DFT results

Formula	Symmetry	Case	Method	Remark	Volume [Å³ per atom]	experimental value
magnesium manganite	R3m	-	PET-OMat-S (machine-learned potential)	not the ground state	11.2	MgMn2O4 (I41/amd): volume 10.88 Å³/atom (diffraction)
HfCu2Te3	C2/m	-	HSE06	-	25.1	volume 24.42 Å³/atom (diffraction)
InCs2Cl5	P4/mmm	uniaxially strained by +0.5% along [100]	PET-OMat-S (machine-learned potential)	-	38.3	-
PbNb5	Cmmm	-	r²SCAN	-	18.8	-